{"compound": "LaAgBi2", "space_group": "P4/nmm", "method": "PET-OMat-S (machine-learned potential)", "mean atomic volume [A^3/atom]": 28.7}
{"compound": "CaCuTeF", "space_group": "P4/nmm", "system": "(001) in-plane biaxial strain of -0.75%", "method": "DFT (LDA)", "mean atomic volume [A^3/atom]": 17.7}
{"compound": "Mo2W5", "space_group": "R-3m", "method": "OFR2", "mean atomic volume [A^3/atom]": 15.7}
{"compound": "In2Ga2AsSbP2", "space_group": "Pm", "method": "PET-OMat-S (machine-learned potential)", "mean atomic volume [A^3/atom]": 26.5}
{"compound": "Ti3Cu", "space_group": "Fm-3m", "method": "DFT (LDA)", "remark": "doubtful", "mean atomic volume [A^3/atom]": 14.3, "experiment": "Ti3Cu (P4/mmm): volume = 15.53 Å³/atom (diffraction)"}
{"compound": "KYIn2I5Cl", "space_group": "P1", "method": "DFT (r2SCAN)", "mean atomic volume [A^3/atom]": 44.5}
{"compound": "InTaO4", "space_group": "P21/c", "method": "DFT (PBEsol)", "mean atomic volume [A^3/atom]": 12.1, "experiment": "InTaO4 (P2/c): volume = 11.98 Å³/atom (diffraction)"}
{"compound": "FrKI2", "space_group": "R-3m", "system": "+1.5% biaxial strain in the (0001) plane", "method": "BEEF-vdW", "mean atomic volume [A^3/atom]": 56.9}